CuBO2 delafossite was studied in r²SCAN, where its density equals 5.88 g/cm³, its energy above competing phases equals 710 meV/atom and its cohesive energy equals 5.06 eV/atom.

CoO2 [Pa-3] was studied in r²SCAN, where its formation energy equals -1.00 eV/atom.

NiPdGe [P-62m] was studied in r²SCAN (remark: the crystal is unstable), where its energy given off on taking up solid S equals 0.61 eV per atom.

Tl5Tm2Bi3Te10 [P2/m] was studied in r²SCAN+rVV10 (remark: 4f moments left out), where its net magnetic moment equals 0.00 μB/atom.

Within r²SCAN, Nb2CBi [P-3m1] is found to have a formation energy of -0.38 eV/atom.

Within r²SCAN+U, Rb2Cr3O6 [P-31m] (remark: the magnetic order is undecided) is found to have a largest atomic moment of 2.32 μB, a magnetisation of 0.62 T, a size of the spin polarisation at Fermi level of 100 % and a lead of parallel spins over the best other order of 0.0 meV per magnetic atom.

XeF4 [P21/c] was studied in r²SCAN+D4, where its density equals 4.23 g/cm³. As measured, it has a density of 4.04 g/cm³ (monoclinic, X-ray diffraction).

Within PBE, Rb3SbS4 [Cmc21] is found to have a volume of 34.6 Å³/atom. In experiments on Rb3SbS4 (Pnma), the volume is 32.73 Å³/atom (diffraction).